InNi4Ga3 (R-3m), +1.5% uniaxial strain along [11-20] / r2SCAN / unit-cell edge length c: 20.94 Å / ρ: 8.999 g/cm³ / average distance from each atom to its closest neighbor: 2.462 Å / shortest center-to-vertex distance in the Ga coordination polyhedron: 2.379 Å / largest Ga–ligand distance in the first coordination shell: 2.556 Å / average transverse strain: -0.601 %
tetragonal Ni2CeP2 (I4/mmm, tetragonal) / r2SCAN (remark: doubtful) / unit-cell edge length c: 9.329 Å / largest P–ligand distance in the first coordination shell: 2.358 Å
trigonal palladium metaarsenate (P-31m, trigonal), biaxially strained by +0.5% in the (10-10) plane / r2SCAN / unit-cell edge length c: 4.676 Å / ρ: 6.125 g/cm³ / average distance from each atom to its closest neighbor: 1.882 Å / shortest center-to-vertex distance in the Pd coordination polyhedron: 2.225 Å / largest Pd–ligand distance in the first coordination shell: 2.239 Å / ε_⊥ (normal to the (10-10) plane): -0.405 %; vs measured: unstrained PdAs2O6 (P-31m): a = 4.82, c = 4.665 Å (290 K, X-ray powder diffraction)
tetragonal In3Ru (P4_2/mnm, tetragonal), +1% strain applied along the [100] axis / HSE06 / unit-cell edge length c: 7.231 Å / ρ: 8.267 g/cm³ / average distance from each atom to its closest neighbor: 2.668 Å / shortest center-to-vertex distance in the In coordination polyhedron: 2.652 Å / largest In–ligand distance in the first coordination shell: 2.788 Å / average transverse strain: -0.341 %; vs measured: unstrained In3Ru (P42/mnm): a = 6.995, c = 7.236 Å (powder X-ray diffraction)
tetragonal AuV (P4/mmm, tetragonal) / r2SCAN / unit-cell edge length c: 4.123 Å / ρ: 12.94 g/cm³
rhombohedral Sn4CuPd2 (R-3m, rhombohedral), biaxially strained by +2% in the (11-20) plane / r2SCAN / unit-cell edge length c: 27.76 Å / ρ: 8.448 g/cm³ / average distance from each atom to its closest neighbor: 2.694 Å / shortest center-to-vertex distance in the Cu coordination polyhedron: 2.638 Å / largest Cu–ligand distance in the first coordination shell: 2.789 Å / ε_⊥ (normal to the (11-20) plane): -2.465 %
Hf4AgIn3 (I4/mmm), +1% biaxial strain in the (100) plane / r2SCAN / unit-cell edge length c: 17.72 Å / ρ: 11.57 g/cm³ / average distance from each atom to its closest neighbor: 3.066 Å / shortest center-to-vertex distance in the Hf coordination polyhedron: 3.063 Å / largest Hf–ligand distance in the first coordination shell: 3.143 Å / ε_⊥ (normal to the (100) plane): -1.035 %
tetragonal indium bismuthide (P4/nmm, tetragonal), biaxially strained by +4.5% in the (100) plane / PBEsol / unit-cell edge length c: 5.131 Å / ρ: 8.820 g/cm³ / average distance from each atom to its closest neighbor: 3.103 Å / shortest center-to-vertex distance in the In coordination polyhedron: 3.103 Å / largest In–ligand distance in the first coordination shell: 4.162 Å / ε_⊥ (normal to the (100) plane): -4.697 %; vs measured: unstrained InBi (tetragonal PbO (B10) type, P4/nmm): c = 4.781 Å (X-ray diffraction)
YbOCl (R-3m), -1% uniaxial strain along [11-20] / HSE06+D3 / unit-cell edge length c: 28.01 Å / ρ: 6.838 g/cm³ / average distance from each atom to its closest neighbor: 2.367 Å / shortest center-to-vertex distance in the Cl coordination polyhedron: 2.720 Å / largest Cl–ligand distance in the first coordination shell: 2.738 Å / average transverse strain: 0.359 %; vs measured: unstrained YbOCl (R-3m): a = 3.723, c = 27.78 Å (powder X-ray diffraction)
tetragonal Pd2Ta5 (I4/mmm, tetragonal), +1.2% strain applied along the [100] axis / r2SCAN / unit-cell edge length c: 22.14 Å / ρ: 15.43 g/cm³ / average distance from each atom to its closest neighbor: 2.777 Å / shortest center-to-vertex distance in the Ta coordination polyhedron: 2.720 Å / largest Ta–ligand distance in the first coordination shell: 3.332 Å / average transverse strain: -0.447 %
Ir3CuAl3 (R3m), -3.6% biaxial strain in the (10-10) plane / r2SCAN / unit-cell edge length c: 42.71 Å / ρ: 12.72 g/cm³ / average distance from each atom to its closest neighbor: 2.517 Å / shortest center-to-vertex distance in the Al coordination polyhedron: 2.461 Å / largest Al–ligand distance in the first coordination shell: 2.809 Å / ε_⊥ (normal to the (10-10) plane): 2.627 %
tetragonal niobium tetratelluride (P4/mcc, tetragonal), biaxially strained by +1.5% in the (100) plane / r2SCAN / unit-cell edge length c: 7.043 Å / ρ: 6.469 g/cm³ / average distance from each atom to its closest neighbor: 2.907 Å / shortest center-to-vertex distance in the Te coordination polyhedron: 2.902 Å / largest Te–ligand distance in the first coordination shell: 3.015 Å / ε_⊥ (normal to the (100) plane): -0.500 %; vs measured: unstrained NbTe4 (tP10 subcell, P4/mcc): a = 6.499, c = 6.837 Å (subcell of the true structure)